Calculated properties

In$_2$Ga$_2$SSe$_3$ (Cm, monoclinic), freestanding sheet, 1L
functional: HSE06@PBE
remark: doubtful
E$_{vac}$ − E$_{CBM}$: 4.10 eV

Fe5Ni (R-3m), (11-20) surface, 3.9 Å film
functional: GGA-PBE
surface energy γ: 1.27 J/m2

Ge$_3$Si$_3$N$_8$ (R$\bar{3}$m, rhombohedral)
functional: GGA-PBEsol
Voigt–Reuss–Hill shear modulus: 205.1 GPa
isotropic Young's modulus in the Voigt–Reuss–Hill (VRH) scheme: 490.0 GPa
elastic stiffness coefficient c$_{11}$: 583.9 GPa
elastic stiffness coefficient c$_{12}$: 129.2 GPa

PbFCl (P6$_3$/mmc, hexagonal), substitutional O impurity at the F site (O$_\text{F}$), 12.5% O-doped
functional: GGA-PBE
total magnetic moment per cell: 1 μ_B
maximum spin magnetic moment on a single atom: 0.478 μ_B

SnPbGeSi (Pmm2, orthorhombic)
functional: r2SCAN+SOC
D(E) averaged from about 0.4 eV below to about 0.4 eV above E$_F$: 0.185 states/eV per atom

GaSe (gallium selenide), neutral Ga-on-Se antisite defect (Ga$_\text{Se}$) in a sheet, 36-atom supercell
functional: GGA-PBEsol
total magnetic moment per cell: 1 μ_B
maximum spin magnetic moment on a single atom: 0.121 μ_B

CdHgSSe (R3m, rhombohedral), (11$\bar{2}$0) surface plane, slab thickness = 4.2 Å
functional: DFT-LDA
E$_{vac}$ − E$_{CBM}$: 4.11 eV

WMoS$_2$Se$_2$ (Cm, monoclinic), freestanding sheet, 1L
functional: SCAN
remark: doubtful
E$_{vac}$ − E$_{CBM}$: 3.67 eV

WMo (Cmmm), (010) surface, 9.0 Å film
functional: DFT-LDA
work function φ: 5.02 eV

InAlN2 (Pmc21)
functional: MACE-MPA-0 (machine-learned potential)
volume per atom: 13.0 A^3/atom

intermetallic In$_6$Al (C2/m, monoclinic), (001) surface plane, slab thickness = 9.4 Å
functional: GGA-PBE
remark: doubtful
D(E) averaged from about 0.2 eV below to about 0.2 eV above E$_F$: 0.513 states/eV per atom

stishovite (SiO2) (P42/mnm)
functional: GGA-PBEsol
computed electronic band gap: 5.17 eV
lab value: optical gap = 8.75 eV (single crystal, 290 K, optical absorption threshold)